First-principles data

compound & symmetry & case & functional & n at 589 nm including e–h interaction & expt. \\
\hline
Na3KTe2 & No. 115 & in the unit cell of KNa3Se2 & HSE06+BSE & 2.460 & - \\
cubic BAs & F-43m & +2% uniaxial strain along [001], other dimensions held & G0W0+BSE & 3.398 & unstrained BAs (F-43m): refractive index 3.04 (at 908 nm, Fabry-Perot interference) \\
tricalcium silicate & No. 215 & - & G0W0+BSE & 1.829 & Ca3SiO5 (alite): refractive index 1.718 (at 589 nm) \\
chalcopyrite copper aluminum sulfide & - & +3% equibiaxial strain in (110) & HSE06+BSE & 2.560 & unstrained CuAlS2 (chalcopyrite, I-42d): refractive index 2.4 \\